Computed values

* Y6WO12 (R-3, rhombohedral), +2.4% [0001] uniaxial strain, lateral dimensions fixed: r2SCAN meta-GGA lowest optical phonon at the zone centre (negative if imaginary) 110.0 cm⁻¹
* In3AlN3Sb (Cm, monoclinic): r2SCAN meta-GGA lowest optical phonon at the zone centre (negative if imaginary) 76.64 cm⁻¹
* 8H-ZnS (P63mc, hexagonal), -1.2% isotropic strain within the (10-10) plane: HSE06 hybrid DFT calculated band gap 3.34 eV; vs measured: unstrained ZnS (8H, P63mc): band gap 3.83 eV
* zinc blende HgTe, P = 2 GPa: DFT (PBEsol) volume 33.2 Å³ per atom; vs measured: HgTe (F-43m) at ambient pressure: volume 34.01 Å³/atom (diffraction)
* Ta2W2Re (I4mm, tetragonal): DFT-LDA calculated band gap 0.00 eV
* SrSc2S4 (I422), on the lattice of SrAl2S4: DFT (PBEsol) (remark: without LO-TO splitting) highest zone-center phonon 459 cm⁻¹
* La2CdCu (P4/mmm, tetragonal): DFT (PBEsol) lowest optical phonon at the zone centre (negative if imaginary) 73.88 cm⁻¹
* YNiB2 (Amm2, orthorhombic), under uniaxial strain of +2.25% in the [100] direction: CHGNet 0.3.0 (machine-learned potential) volume 13.8 Å³ per atom
* Y2Pt3Si (R-3m): r2SCAN meta-GGA density 12.17 g/cm³, mean distance to the nearest neighbour 2.743 Å, lattice constant a 5.496 Å, lattice constant c 12.38 Å, mean distance from the Pt site to its 12 nearest neighbours 2.906 Å
* spinel Mg2GeO4, under uniaxial strain of -1.5% in the [001] direction: DFT (PBEsol) lowest optical phonon at the zone centre (negative if imaginary) 198.1 cm⁻¹
* Bi3InO (Pm-3m): HSE06 hybrid DFT (remark: doubtful) lowest optical phonon at the zone centre (negative if imaginary) -57.93 cm⁻¹
* RbPS2 (Cc, monoclinic): HSE06 hybrid DFT density 2.361 g/cm³, mean distance to the nearest neighbour 2.353 Å, lattice constant a 13.02 Å, lattice constant b 6.717 Å, lattice constant c 6.010 Å, β of the conventional cell 104.8 °
* V2Pt3Zn (P4/mmm, tetragonal), under uniaxial strain of +1.5% in the [001] direction: r2SCAN meta-GGA mean transverse strain -0.406 %
* ScTlGeCl6 (P312, trigonal): PET-MAD-S 1.6 (machine-learned potential) formation energy -1.67 eV per atom
* Zn2Ag2Al (I4/mmm, tetragonal): r2SCAN+SOC volume 15.8 Å³ per atom
* YScCO (P63mc, hexagonal): DFT (PBEsol) elastic constant C13 99.54 GPa, elastic constant C33 237.8 GPa, elastic constant C44 59.83 GPa, Poisson's ratio (Hill average) 0.302, longitudinal speed of sound in a polycrystal 7.161 km/s, transverse speed of sound in a polycrystal 3.816 km/s
* TiPt5P (P4/mmm): MACE-MPA-0 (machine-learned potential) formation energy -0.70 eV per atom
* SbInF6 (R-3, rhombohedral): PET-OMat-S (machine-learned potential) elastic constant C44 19.37 GPa, Poisson's ratio (Hill average) 0.153, longitudinal speed of sound in a polycrystal 2.874 km/s, transverse speed of sound in a polycrystal 1.839 km/s, elastic Debye temperature 227.9 K
* MgZnGeO4 (Cmc21): r2SCAN meta-GGA (remark: doubtful: the cell and its end members may not have kept one structure) energy of mixing from Mg2GeO4 and Zn2GeO4 in the Cmc21 structure 0.527 meV/atom
* InAl4N4Sb (R3m, rhombohedral): rev-vdW-DF2 (remark: doubtful: it includes the strain energy of another functional's geometry) formation energy -0.85 eV per atom
* Na2InScS4 (P-3m1, trigonal): r2SCAN meta-GGA calculated band gap 2.20 eV
* Pb3GeSi10 (R3m): DFT-LDA density of states within about 0.4 eV of the Fermi level 0.153 states/eV per atom
* NaMnSb (P4/nmm, tetragonal), under uniaxial strain of -0.5% in the [100] direction: HSE06 hybrid DFT lattice constant c 7.217 Å, density 4.077 g/cm³, mean distance to the nearest neighbour 2.934 Å, shortest distance from Mn to its first shell of neighbours 2.828 Å, longest distance from Mn to its first shell of neighbours 2.834 Å, mean transverse strain 0.090 %; vs measured: unstrained NaMnSb (Cu2Sb type, P4/nmm): density 4.39 g/cm³ (measured density); unstrained NaMnSb (P4/nmm): a = 4.478, c = 7.555 Å (neutron powder diffraction)
* Ga6SbAs5 (Cm): r2SCAN meta-GGA formation energy -0.27 eV per atom